Calculated properties

Within MEAM (force field), FePd [R-3m, rhombohedral] is found to have a VRH shear modulus G of 47.56 GPa, a VRH Young's modulus of 130.5 GPa, a second-order elastic constant C11 of 292.8 GPa, a second-order elastic constant C12 of 161.7 GPa, a second-order elastic constant C13 of 114.6 GPa and a second-order elastic constant C33 of 203.1 GPa.

In the lab, SiC (F-43m) shows a shear modulus of 192 GPa (zinc blende (3C, beta), quoted earlier experiment), a Young's modulus of 410 GPa (β, whisker), a C11 of 390 GPa (cubic), a C12 of 142 GPa (β, single crystal, 298 K), a C44 of 256 GPa (β, single crystal, 298 K) and a Poisson's ratio of 0.21 (CVD, 99.9995% pure). 3C-SiC [F-43m] was studied in MACE-MPA-0 (machine-learned potential), where its VRH shear modulus G equals 159.0 GPa, its VRH Young's modulus equals 383.5 GPa, its second-order elastic constant C11 equals 341.4 GPa, its second-order elastic constant C12 equals 155.3 GPa, its second-order elastic constant C44 equals 227.6 GPa and its ν (Hill average) equals 0.206.

In experiments on bulk HfO2 (phase not stated), the smallest direct gap is 5.9 eV. Within HSE06@PBE, the tetragonal HfO2(100) surface (8.8 Å thick) is found to have a calculated minimum direct band gap of 4.953 eV.

Within DFT (LDA), HfN [Immm, orthorhombic] is found to have a density of states within about 0.4 eV of the Fermi energy of 0.294 states/eV per atom.